First-principles data

Crystal; Symmetry; System; Method; Remark; Result; expt.
MgTe3Zn2(100); Imm2, no. 44; d_slab = 6.5 Å; DFT (r2SCAN); -; "average nearest-neighbor distance 2.627 Å; geometric slab thickness excluding atomic radii 4.809 Å; shortest interatomic distance 2.576 Å"; -
ZnGeHf2O6; R3; -; DFT (PBEsol); doubtful; c-axis lattice parameter 14.20 Å; -
HfO4Zr(100); Pmmn, no. 59; d_slab = 7.1 Å; DFT (PBE); doubtful: it includes the strain energy of another functional's geometry; specific surface energy 0.94 J m-2; -
2H-SiC; P63mc; (11-20) surface, 7.7 Å film, hydrogen-capped; HSE06@PBE; -; calculated bandgap energy 4.05 eV; bulk SiC (2H, P63mc): band gap = 3.33 eV (indirect)
paraelectric LiNbO3; R-3c; -; DFT (PBE); -; cell volume per atom 10.9 A^3/atom; volume = 10.29 Å³/atom (diffraction)
Al2BiLaO6(100); I-42m, no. 121; d_slab = 5.4 Å; DFT (PBE); -; IP 5.08 eV; -
ZrTiSe4; P2/m; neutral Zr-on-Ti antisite, 24-atom cell; PBE+D3(BJ); -; "mean outward NN displacement Δr around the defect 0.095 Å; largest host-atom relaxation distance 0.099 Å"; -
SnGe3SSe3; Pm; neutral Se vacancy (site 3 of 3), 32-atom cell, from the pure elements; rVV10; -; energy of formation 2.21 eV; -
ScAlO3; R-3; -; DFT (PBEsol); doubtful: it includes the strain energy of another functional's geometry; formation energy from the elements -3.29 eV per atom; -
D023 Al3Zr(100); -; d_slab = 6.0 Å; DFT (PBE); doubtful: it includes the strain energy of another functional's geometry; specific surface energy 1.70 J m-2; -
cubic AlN; F-43m, no. 216; neutral aluminum vacancy, simulation box of 54 atoms; revPBE; -; "total magnetic moment per cell 3 Bohr magnetons; largest on-site spin moment 0.634 Bohr magnetons"; -
S3SeSn2; P3m1, no. 156; phosphorus substitutional on selenium (site 2 of 2), doped with 16.7% phosphorus; r²SCANh; doubtful; "calculated largest energy gap near the Fermi level 0.857 eV; total magnetic moment per cell 0.000 Bohr magnetons; largest on-site spin moment 0.000 Bohr magnetons"; -